Simulation summary

Formula; Symmetry; Case; Functional; Remark; Electron affinity [eV]; lab value
N-phase NaNbO3(11-20) surface; -; 11.0 Å slab; DFT (PBEsol); -; 3.9; -
ThCr2Si2-type BaRu2As2(1 0 1) surface; -; 4.0 Å slab; DFT (r2SCAN); -; 4.1; -
Hg5Se4Te; I-4m2; (100) surface, 8.8 Å film; LAK; -; 4.6; -
6H-ZnS(10-10) surface; P6_3mc; 4.3 Å slab; HSE06@PBE; -; 3.7; ZnS (zincblende, F-43m): electron affinity 3.9 eV
monoclinic In2Ge2O7(1 1 0) surface; -; 5.2 Å slab; vdW-DF2; -; 6.2; -
B1 NaF(0 0 1) surface; -; 11.6 Å slab; HSE06@PBE; -; 0.9; -
lautite (CuAsS); Pnma; (010) surface, 5.6 Å film; WC; -; 4.0; -
InGaSe2; P63mc; sheet, 3 layers; DFT-LDA; doubtful; 4.4; -
BiSb3Se4Te2; Pm; 2D sheet, 2-layer-thick film; PBE+D3(BJ); -; 4.7; -
Bi3SbSe3Te3; -; sheet; DFT (PBEsol); doubtful; 4.9; -
ordered Mg0.2Zn0.8S(1 0 0) surface; I-4; 4.3 Å slab; DFT (PBE); -; 4.1; -
rock-salt RbCl(0 0 1) surface; -; 16.3 Å slab; r²SCAN+D3(BJ); -; 0.8; RbCl (Fm-3m): electron affinity 0.5 eV (film, photoelectric yield with synchrotron radiation)
ZnHfO3(11-20) surface; R3c; 10.6 Å slab; DFT (PBE); -; 3.4; -
B1 AlN(1 1 0) surface; -; 15.7 Å slab; LAK; -; 3.0; AlN (wurtzite, P63mc): electron affinity 1.9 eV (298 K)
Cd5S2SeTe2(11-20) surface; R3m; 8.7 Å slab; DFT (PBE); -; 3.9; -
antifluorite Rb2Se(1 1 1) surface; Fm-3m; 4.6 Å slab; r²SCAN+rVV10; -; 1.0; -
MoW3S8; -; sheet; DFT (PBEsol); -; 4.0; -
PbCdTe2; R-3m; (10-10) surface, 7.8 Å film; DFT (PBE); -; 4.1; -
InTeI; -; antimony dopant on a tellurium site (Sb_Te) in a sheet, 12.5% Sb-doped; HSE06@PBE; doubtful; 5.4; -
c-Si(1 1 1) surface; -; 12.6 Å slab, dangling bonds saturated with H; DFT (PBEsol); -; 3.9; -
GeSi2; C2/m; (100) surface, 5.8 Å film, hydrogen-capped; optB88-vdW; -; 3.4; -
Sc2InN3; I4/mmm; (110) surface, 6.7 Å film; DFT (PBE); -; 2.8; -
MgSnSSe(11-20) surface; R3m; 5.9 Å slab; DFT (PBE); -; 3.2; -
InN; F-43m; (110) surface, 7.1 Å film; hybrid DFT (HSE06); -; 4.6; InN (P63mc): electron affinity 5.8 eV (approximate value)